Simulation summary

crystal  space group  case  measured  theory  remark  result
Nb3SnS8 (niobium tin sulfide)  P-3m1  -  -  HSE06+D3(BJ)  -  calculated band gap 0.0 eV
Ca2BN2Cl  R-3m  -  -  MS-B86bl  -  enthalpy of formation -1.5 eV per atom
W-Cu-Al compound W3Cu2Al3  P3m1  -  -  PET-OMat-S (machine-learned potential)  -  volume per atom 16 Å³ per atom
Cs2Li2SeTe  P4mm  -  -  r2SCAN  -  directionally averaged hole effective mass (harmonic mean) 0.914 m₀
V-Ni compound VNi  P2_1/m  +1.6% uniaxial strain along [010], other dimensions held  -  MEAM (force field)  -  strain energy 3.328 meV per atom; uniaxial normal stress (compression negative) 5.260 GPa
BaInAlGe2  P3m1  -  -  PET-OMAD-S (machine-learned potential)  -  volume per atom 26 Å³ per atom
La3Ti3Al2C2 (lanthanum titanium aluminum carbide)  Fmmm  -  -  HSE06  -  electronic density of states near the Fermi level (within about 0.4 eV) 0.601 states/eV per atom; G_VRH 54.71 GPa; Young's modulus (Voigt–Reuss–Hill average) 136.5 GPa; maximum zone-centre vibrational frequency of the computational cell 519.0 1/cm; Poisson's ratio (Voigt–Reuss–Hill average) 0.247; vL (polycrystal) 5.650 km/s
TaZrN  P4/nmm  on the lattice of TaMoN  -  optPBE-vdW  -  electronic density of states near the Fermi level (within about 0.2 eV) 0.698 states/eV per atom
Nb2O5 (niobium oxide)  C2/m  +1.6% uniaxial strain along [100]  unstrained Nb2O5 (B, C2/c): refractive index 2.64 (at 632.8 nm)  SOGGA11  doubtful: it relaxed to a cell whose proportions differ from the given one's by over 8%  frequency of the lowest Γ-point optical mode (negative values denote imaginary frequencies) 101.1 1/cm; mean clamped-ion dielectric constant 3.951; n_avg (long-wavelength limit, mean over directions) 1.988
ScGaAlN3 (scandium gallium aluminum nitride)  I4mm  +1.6% uniaxial strain along [001]  -  vdW-DF-C09  -  volume per atom 10 Å³ per atom
Sb4Se3  R-3m  +1% uniaxial strain along [1-100]  -  rVV10  -  frequency of the lowest Γ-point optical mode (negative values denote imaginary frequencies) 28.11 1/cm
Ti4Pt4GeSi3  I-42m  -  -  r2SCAN  without LO-TO splitting  highest phonon wavenumber at q = 0 (without LO–TO splitting) 370 1/cm
Ti2Mo2C3 (titanium molybdenum carbide)  I4/mmm  -  -  vdW-DF-cx  -  electronic density of states near the Fermi level (within about 0.2 eV) 0.541 states/eV per atom
cubic ZrN  -  -3% biaxial strain in the (111) plane  -  HSE06  -  electronic density of states near the Fermi level (within about 0.2 eV) 0.265 states/eV per atom; average vF 11.77 10⁵ m/s
H4PbNCl3  R3  at 8 GPa  -  r2SCAN  -  calculated band gap 2.3 eV
V-Mn-Al compound VMnAl  I4mm  -  -  HISS  -  volume per atom 12 Å³ per atom
PbAg2S2  P-3m1  on the lattice of BaAg2S2  -  M08-SO  -  calculated band gap 2.9 eV
CoRu2Cu  P4/mmm  -  -  optB86b-vdW  -  magnetization M 0.2 μB/atom
In2Ga3AsBi4  Imm2  on the lattice of In2Ga3AsSb4  -  r2SCAN  -  average nearest-neighbour interatomic distance 2.650 Å; mean Bi-site bond distance (CN = 4) 2.726 Å
In-Sn compound In4Sn  C2/m  +1.5% biaxial strain in the (001) plane, other dimensions held  -  HSE06  -  electronic density of states near the Fermi level (within about 0.2 eV) 0.427 states/eV per atom; strain energy 3.607 meV per atom; mean biaxial stress (tension positive) 1.399 GPa
Ba2TlIO6  R-3  -  -  PBEsol  -  average electron effective mass 0.60 m₀
Ca-Co-Pt compound Ca2Co3Pt  R-3m  -  -  WC  -  electronic density of states near the Fermi level (within about 0.2 eV) 1.050 states/eV per atom; spin polarisation near the Fermi level -58.50 %; maximum local spin moment 1.531 μ_B
Ba-In-Ga compound BaIn2Ga2  I4/mmm  at 6 GPa  -  HSE06  -  electronic density of states near the Fermi level (within about 0.2 eV) 0.175 states/eV per atom
MgSiO3  R3c  -  MgSiO3 (Pbca): Debye temperature 732 K (single crystal, from elastic constants, mean sound speed from measured single-crystal elastic constants); MgSiO3 (enstatite, Pbca): Poisson's ratio 0.22; MgSiO3 (perovskite, Pnma): longitudinal speed of sound 11.04 km/s (298 K, Brillouin scattering), transverse speed of sound 6.69 km/s (298 K)  PET-OMAD-S (machine-learned potential)  -  single-crystal elastic constant C44 138.7 GPa; Poisson's ratio (Voigt–Reuss–Hill average) 0.239; vL (polycrystal) 10.38 km/s; transverse wave speed cT in a polycrystalline solid 6.080 km/s; elastic Debye temperature θD 986.2 K